Within DFT-PBEsol, Ni (Fm-3m) (remark: doubtful) is found to have a calculated density of 9.387 g/cm³. Experimentally, it has a density of 8.9 g/cm³ (fcc, 298 K).
O3-potassium chromite was studied in DFT-PBEsol (remark: not the ground state), where its calculated density equals 4.312 g/cm³, its average nearest-neighbour interatomic distance equals 2.173 Å, its a-axis lattice constant equals 3.055 Å, its unit-cell edge length c equals 17.59 Å and its Cr-site bond length averaged over the 6 nearest neighbours equals 2.024 Å. Experimentally, it has a = 3.022, c = 17.76 Å (rhombohedral, powder).
alpha-cesium lead trichloride was studied in HSE06@PBE, where its calculated minimum direct band gap equals 2.768 eV.
Within SevenNet-0 (machine-learned potential), rhombohedral Al$_5$As$_3$P$_2$ (#160) is found to have a bulk modulus B of 79 GPa.
Within DFT-PBE, cubic AlInMo$_6$ (#200) is found to have a calculated density of 9.265 g/cm³, an average nearest-neighbour interatomic distance of 2.553 Å, an a-axis lattice constant of 5.047 Å and a Mo-site bond length averaged over the 14 nearest neighbours of 2.933 Å.
orthorhombic GeO$_4$Si (#44) (at 7.5 GPa) was studied in DFT-PBE (remark: doubtful), where its hole conductivity effective mass (directional harmonic mean) equals 1.967 m_e.
monoclinic AlCu$_3$In$_2$O$_6$ (#12) (+1% uniaxial strain along [100]) was studied in DFT-PBEsol, where its electron effective mass m* equals 0.50 m_e.
Within PET-MAD-S 1.6 (machine-learned potential), monoclinic Cs$_5$I$_6$Rb (#10) is found to have a lowest zone-center optical phonon frequency (negative if imaginary) of 29.15 cm^-1.
Within DFT-PBEsol, orthorhombic GaIn$_3$P$_4$ (#38) (+0.75% biaxial strain in the (001) plane) is found to have a distance from gallium to the furthest atom in its first coordination sphere of 2.442 Å and an out-of-plane strain ε$_⊥$ for the (001) orientation of -0.805 %.
Within DFT-PBEsol, a sheet of H4MgCdO4 (+1% biaxial strain in its plane) is found to have an electron effective mass m* of 0.52 m_e.
Within DFT-PBE, rhombohedral Ge$_3$Hf$_3$N$_8$ (#166) is found to have a ΔE$_f$ of -0.60 eV atom⁻¹.
Within PET-OMAD-S (machine-learned potential), tetragonal Fe$_2$Si$_5$ (#123) (-3% biaxial strain in the (001) plane) is found to have a volume per atom of 12.2 Å^3/atom.
Within DFT-PBEsol, orthorhombic Co$_3$Fe (#65) (+2.4% biaxial strain in the (001) plane) is found to have an average DOS within approximately ±0.2 eV of the Fermi level of 1.031 states/eV per atom, an average Fermi velocity of 3.016 10⁵ m/s, a spin polarisation of the electronic states near the Fermi level of -68.75 %, a largest on-site spin moment of 2.533 μB, a total energy per atom referenced to zero strain of 16.18 meV per atom and a mean in-plane normal stress in the tension-positive convention of 9.559 GPa.
tetragonal In$_3$Sn (#139) was studied in AM05 (remark: doubtful: it includes the strain energy of another functional's geometry), where its ΔE$_f$ equals 0.00 eV atom⁻¹.
fcc titanium was studied in SevenNet-l3i5 (machine-learned potential), where its relative energy vs. the P6/mmm polymorph equals 5.26 meV per atom.
GeSi2 (P3m1) was studied in DFT-PBEsol, where its a-axis lattice constant equals 3.893 Å, its unit-cell edge length c equals 9.527 Å, its calculated density equals 3.421 g/cm³, its average nearest-neighbour interatomic distance equals 2.373 Å, its minimum first-shell distance around Si equals 2.349 Å and its distance from silicon to the furthest atom in its first coordination sphere equals 2.404 Å.
Within DFT-r2SCAN, LiPOS (P3m1) (remark: doubtful: it includes the strain energy of another functional's geometry) is found to have a ΔE$_f$ of -0.68 eV atom⁻¹.
rhombohedral N$_5$Nb$_2$Si$_2$Zr (#160) was studied in DFT (LDA) (remark: doubtful), where its average DOS within approximately ±0.2 eV of the Fermi level equals 0.347 states/eV per atom.
Within optB88-vdW, rock-salt zirconium mononitride (#225) is found to have an average DOS within approximately ±0.2 eV of the Fermi level of 0.342 states/eV per atom, an average Fermi velocity of 10.03 10⁵ m/s, a polycrystalline shear modulus in the Voigt-Reuss-Hill approximation of 144.7 GPa, an isotropic Young's modulus in the Voigt–Reuss–Hill (VRH) scheme of 362.2 GPa, a C11 of 523.0 GPa and a C12 of 103.0 GPa. Experimentally, it has a shear modulus of 157 GPa (cubic rocksalt), a Young's modulus of 500 GPa (cubic), a C11 of 471 GPa (295 K, neutron scattering) and a C12 of 88 GPa (295 K, neutron scattering).
Al6P4AsSb (Cm) was studied in DFT-PBE, where its hole conductivity effective mass (directional harmonic mean) equals 0.282 m_e.
A sheet of As2Se3 was studied in HSE06@PBE (remark: doubtful: the step to a band edge, which was taken from another method's bands, may not hold here), where its ionization potential (IP) equals 5.54 eV.
Within PET-OMat-S+D3(BJ) (machine-learned potential), pyrite-type magnesium ditelluride (+1.5% biaxial strain in the (111) plane) is found to have a total energy per atom referenced to zero strain of 3.372 meV per atom and a mean in-plane normal stress in the tension-positive convention of 1.220 GPa.
WBiI (P-6m2) was studied in DFT (LDA), where its volume per atom equals 24.1 Å^3/atom.
Within AM05, metallic rhodium is found to have a volume per atom of 13.5 Å^3/atom. When it is measured, the volume is 13.75 Å³/atom (diffraction).